Simulation summary

stannite Cu2CdSiTe4 by HSEsol → calculated E_g^dir 1.34 eV, theoretical density 5.93 g/cm^3, energy relative to the most stable decomposition products -13 meV per atom [experiment: density = 5.86 g/cm³ (stannite, 300 K, X-ray)]
tetragonal NaAg2Mg2Ga3S8 (P-4) by HSE06 → calculated E_g^dir 2.99 eV, calculated band gap with SOC 2.94 eV, theoretical density 3.50 g/cm^3, energy relative to the most stable decomposition products 21 meV per atom
HgCd2ZnSe4 (I-42m) by HSE06 → calculated E_g^dir 1.18 eV, calculated band gap with SOC 1.05 eV, theoretical density 6.09 g/cm^3, energy relative to the most stable decomposition products 7 meV per atom
orthorhombic niobium(V) oxide (Nb2O5) (Pbam) by HSE06 → calculated E_g^dir 3.07 eV [experiment: Nb2O5 (orthorhombic, Pbam): band gap = 3.5 eV]
trigonal Cu3ScS3 (P-31m) by HSE06 → calculated E_g^dir 2.17 eV [experiment: Cu3ScS3 (trigonal, P-3): band gap = 1.86 eV (thermal gap from conductivity)]
monoclinic K3TlPt2Te4 (C2) by HSE06 → calculated E_g^dir 1.85 eV, calculated band gap with SOC 1.32 eV
monoclinic Ba2CaSnTe4 (Cm) by HSE06 → calculated E_g^dir 1.43 eV, calculated band gap with SOC 1.36 eV, theoretical density 4.98 g/cm^3, energy relative to the most stable decomposition products 32 meV per atom
K2CdGeO4 (I-42m) by HSE06 → calculated E_g^dir 3.86 eV
orthorhombic ordered Ba0.75Sr0.25O2 (Cmmm) by HSE06 → calculated E_g^dir 3.94 eV
orthorhombic ordered Mg0.5Cd0.5BeS2 (P2221) by HSE06 → calculated E_g^dir 4.05 eV
rhombohedral AgSnBr3 (R3c) by HSE06 → calculated E_g^dir 3.22 eV
rhombohedral cadmium gallium selenide (CdGa2Se4) (R3) by HSE06 → calculated E_g^dir 2.34 eV, calculated band gap with SOC 2.26 eV [experiment: CdGa2Se4 (I-4): smallest direct gap = 2.5 eV (photoconductivity), band gap = 2.43 eV]
trigonal Mg2Ga4O2S5Cl2 (P-3m1) by HSE06 → calculated E_g^dir 1.70 eV
monoclinic Y11MnGa20O48 (C2) by r2SCANh → calculated E_g^dir 2.35 eV, energy relative to the most stable decomposition products 20 meV per atom
wolframite-type nickel molybdate by HSE06 → calculated E_g^dir 3.50 eV, theoretical density 5.73 g/cm^3, energy relative to the most stable decomposition products 27 meV per atom [experiment: band gap = 1.7 eV (polycrystal, 295 K, optical reflectance edge)]
orthorhombic Al2VS4 (Pnma) by HSE06 → calculated E_g^dir 2.83 eV
tetragonal lead monoxide by HSE06 → calculated E_g^dir 3.21 eV [experiment: smallest direct gap = 2.84 eV (300 K, optical absorption)]
Bi12AuIn19O48 (P1) by r2SCANh → calculated E_g^dir 2.91 eV, calculated band gap with SOC 2.87 eV, theoretical density 7.98 g/cm^3, energy relative to the most stable decomposition products 107 meV per atom
BiGeSe2I (P63mc) by HSE06 → calculated E_g^dir 1.65 eV
tetragonal ordered Mg0.25Cd0.5Zn0.25S (I-42m) by HSE06 → calculated E_g^dir 2.88 eV, calculated band gap with SOC 2.85 eV
β-osmium tetraphosphide by HSE06 → calculated E_g^dir 2.22 eV [experiment: band gap = 0.6 eV (h, triclinic, powder, 450 to 500 K, thermal gap, twice the resistivity activation energy, resistivity vs temperature)]
monoclinic ordered In0.5Ga0.5O2H (P21/m) by HSE06+D3 → calculated E_g^dir 4.48 eV, calculated band gap with SOC 4.46 eV, theoretical density 5.70 g/cm^3, energy relative to the most stable decomposition products 22 meV per atom
HfGeSe4 (P21/c) by HSE06 → calculated E_g^dir 1.39 eV
monoclinic KTmZrSe4 (P2/c) by HSE06 (remark: 4f levels left out) → calculated E_g^dir 1.86 eV